Pt2Bi3Sb [P21]; DFT (PBEsol); formation energy -0.30 eV atom⁻¹
TaWS4 [Cm]; optB88-vdW; formation energy -1.20 eV atom⁻¹
Mn3Ag4ZnO8 [C2/m]; PBE+U; formation energy -1.26 eV atom⁻¹
GeSiO4 [P21212]; PBEsol+D3 (remark: doubtful: it includes the strain energy of another functional's geometry); formation energy -2.26 eV atom⁻¹
Ni2Cu3Al2 [R3m]; PET-OMat-S (machine-learned potential); formation energy -0.13 eV atom⁻¹
WRuN2 [P3m1]; DFT (PBE); formation energy 0.19 eV atom⁻¹
lutetium monosulfide (LuS) [P63/mmc]; PET-OMAD-S (machine-learned potential); formation energy -1.81 eV atom⁻¹; vs lab value: LuS (Fm-3m): formation enthalpy -416.6 kJ/mol (powder, 298 K, Knudsen effusion mass spectrometry with Gibbs-Duhem integration)
rock salt lanthanum monosulfide [Fm-3m]; WC; formation energy -2.25 eV atom⁻¹; vs lab value: formation enthalpy -456 kJ/mol (298 K)
Zr3Sn3N8 [R3]; BLYP (remark: doubtful: it includes the strain energy of another functional's geometry); formation energy -0.67 eV atom⁻¹
CaZn2S2Te [Imm2]; MACE-MPA-0 (machine-learned potential); formation energy -0.94 eV atom⁻¹
α-quartz germanium dioxide; DFT (PBE); formation energy -1.50 eV atom⁻¹; vs lab value: formation enthalpy -550 kJ/mol (298 K, thermochemical tables)
TaNbN2 [P-6m2]; vdW-DF-cx; formation energy -1.53 eV atom⁻¹
Pb2ZrHfO6 [R3m]; DFT (PBE) (remark: doubtful: it includes the strain energy of another functional's geometry); formation energy -2.47 eV atom⁻¹
Rb2CdSeSO6 [R-3m], R-3m-ordered, unlike-pair fraction 100%; DFT (PBEsol); formation energy -1.48 eV atom⁻¹
LiNiGa2 [Fm-3m]; DFT (PBEsol); formation energy -0.41 eV atom⁻¹
CdZnSeO [I212121]; DFT (PBEsol); formation energy -0.87 eV atom⁻¹